Calculated properties

YTiZrIr2 [I-4m2]
functional: PET-OMAD-S (machine-learned potential)
incompressibility: 140 GPa

GeAs2Te4 [#166], ε_biax = -1% in the (0001) plane
functional: HSE06
computed energy gap: 0.52 eV

C22H14N2 [#14], pressurized to 3 GPa
functional: r²SCAN+rVV10
cell volume per atom: 8.0 Å3/atom
measured: C22H14N2 (P21/c) at ambient pressure: volume 9.59 Å³/atom (293 K, diffraction)

PbZn4S3Se2 [#160]
functional: PBEsol
computed Eg^dir: 1.221 eV